Crystal & Symmetry & Case & experiment & Functional & Remark & Result \\
\hline
hexagonal ZnCN$_2$ & #194 & - & ZnCN2 (I-42d): volume = 13.16 Å³/atom (293 K, diffraction) & PET-MAD-S 1.6 (machine-learned potential) & - & volume per atom 10.6 Å^3/atom \\
trigonal FrLi$_3$S$_2$ & #164 & - & - & DFT-PBEsol & - & volume per atom 32.0 Å^3/atom \\
monoclinic Zr$_2$Nb$_2$Ge$_3$ & #12 & (001) in-plane biaxial strain of +0.75% & - & DFT (r2SCAN) & - & lattice constant a 10.74 Å; cell length b 3.706 Å; lattice parameter c 7.135 Å; mass density 7.449 g/cm³; mean nearest-neighbour distance 2.699 Å; minimum first-shell coordination distance d$_{min}$ of Ge 2.650 Å \\
rhombohedral Mg$_4$SnSe$_5$ & #166 & [0001]–[11-20] shear strain: +1.12% & - & DFT (r2SCAN) & doubtful & CBM effective mass 0.29 m_e \\
orthorhombic Mn$_3$Al$_2$B$_2$ & #65 & (100)-layered antiferromagnetic order & - & hybrid DFT (HSE06) & - & net spin moment 0.00 μB/atom \\
PtAl & R-3m & on the lattice of PtCu & - & DFT (r2SCAN) & - & Debye temperature from elastic constants 383.6 K \\
tetragonal Ti$_2$Nb$_3$Co$_5$ & #123 & - & - & r2SCAN+rVV10 & - & density of states N(E) averaged over approximately E$_F$ ± 0.2 eV 0.773 states/eV per atom \\
monoclinic NbPt & #10 & - & - & DFT (r2SCAN) & - & density of states N(E) averaged over approximately E$_F$ ± 0.2 eV 0.530 states/eV per atom \\
orthorhombic PdPb & #62 & in the PdSn lattice & - & DFT (LDA) & - & density of states N(E) averaged over approximately E$_F$ ± 0.4 eV 0.306 states/eV per atom \\
triclinic C$_6$H$_{10}$N$_4$O & #2 & - & - & rVV10 & doubtful & m$_h$* (harmonic average over directions) 4.839 m_e \\
MoOs3 & Pmmn & +1.5% biaxial strain in the (100) plane & - & DFT-PBEsol & - & volume per atom 14.5 Å^3/atom \\
orthorhombic Rb$_2$ZnPo$_2$ & #72 & - & - & DD-RSH-CAM & - & calculated energy band gap 2.32 eV \\